Simulation summary

At the r²SCAN level, Ni4CdB4 (Pmmn) shows a calculated bandgap of 0.00 eV.
According to HSE06, cubic CuIn5S8 (F-43m, no. 216) has a calculated bandgap of 1.15 eV. Experiment gives CuIn5S8 (alloy, Fd-3m) a band gap of 1.3 eV (optical absorption).
At the r²SCAN level, cubic BeCs2O4Ti (F-43m, no. 216) shows a calculated bandgap of 4.89 eV.
According to rev-vdW-DF2, trigonal I2PtSr2 (P-3m1, no. 164) has a calculated bandgap of 1.51 eV.
At the HSE06 level, monoclinic BiFS (P21/m, no. 11) shows a calculated bandgap of 2.29 eV.
According to r²SCAN, monoclinic KNaO2Zn (C2/c, no. 15) has a calculated bandgap of 2.39 eV.
According to DD-RSH-CAM with spin-orbit coupling, Zn6S5 (I-4m2) has a calculated bandgap of 2.80 eV.
At the r²SCAN level, palmierite-type Ba3O8P2 shows a calculated bandgap of 5.94 eV.
At the r²SCAN level, Ba3O(CO4) (Pnma) shows a calculated bandgap of 4.16 eV.
At the HSE06 level, monoclinic Cu2Pb3S8Si2 (C2, no. 5) shows a calculated bandgap of 2.07 eV.
At the HSE06 level, monoclinic HInO5S (Cc, no. 9) shows a calculated bandgap of 5.67 eV.
According to HSE06, calcium ferrite-type NaO4ScTi has a calculated bandgap of 4.14 eV.
According to HSE06, trigonal CsHf2N3 (P-3m1, no. 164) has a calculated bandgap of 2.05 eV.
At the HSE06 level, orthorhombic BiCaClO2 (Cmcm, no. 63) shows a calculated bandgap of 4.55 eV.
According to HSE06, orthorhombic HfLa2Se5 (Pbam, no. 55) has a calculated bandgap of 0.53 eV.
At the HSE06 level, monoclinic FH2InO2 (Cc, no. 9) shows a calculated bandgap of 4.69 eV.
According to DD-r²SCANH with spin-orbit coupling, tetragonal Cu2LiSe4V (P-42m, no. 111) has a calculated bandgap of 1.87 eV.
According to HSE06, defect chalcopyrite CdAl2Te4 (I-4) has a calculated bandgap of 2.52 eV.
According to HSE06, LiDySe2 (R-3m) (remark: 4f levels left out) has a calculated bandgap of 2.34 eV.
At the r²SCAN level, tetragonal Al3Ba (I-4m2, no. 119) shows a calculated bandgap of 0.00 eV.
At the r²SCAN+rVV10 level, orthorhombic F3Sc (Pnma, no. 62) shows a calculated bandgap of 6.57 eV.
According to HSE06, chalcopyrite As2CdSi (I-42d, no. 122) has a calculated bandgap of 1.51 eV. Experiment gives it a band gap of 1.55 eV.
At the r²SCAN level, trigonal O2Sc2Te (P-3m1, no. 164) shows a calculated bandgap of 0.00 eV.
According to HSE06, trigonal CF2Y2 (P-3m1, no. 164) has a calculated bandgap of 1.97 eV.
According to DD-RSH-CAM, rhombohedral Cl4N3Na5 (R-3m, no. 166) has a calculated bandgap of 7.99 eV.
At the r²SCAN level, tetragonal Li3NaO2 (P-4m2, no. 115) shows a calculated bandgap of 4.58 eV.
According to HSE06+D3, triclinic Bi4Cl7O4Y (P-1, no. 2) has a calculated bandgap of 4.00 eV.
At the HSE06 level, tetragonal Au2Te4W (I-42m, no. 121) shows a calculated bandgap of 0.66 eV.
According to HSE06+D3, ScGaCO (R3m) has a calculated bandgap of 1.92 eV.
At the r²SCAN+U level, monoclinic BiMoO6Tl (Cm, no. 8) shows a calculated bandgap of 2.21 eV.
At the DD-RSH-CAM with spin-orbit coupling level, CsMgCl3 (P63/mmc) shows a calculated bandgap of 8.93 eV. Experimentally, CsMgCl3 (P63/mmc) has a band gap of 8.5 eV.
According to HSE06, KAsO2 (Pbcm) has a calculated bandgap of 5.02 eV.